First-principles data

| Formula | Space group | Functional | Electrical resistivity at 300 K [μΩ-cm] | lab value |
|---|---|---|---|---|
| cubic Fe$_{3}$NiN | Pm$\bar{3}$m, no. 221 | PBEsol | 100 | Fe3NiN (Pm-3m): resistivity 101 μΩ cm (film, 50 nm, 300 K, van der Pauw) |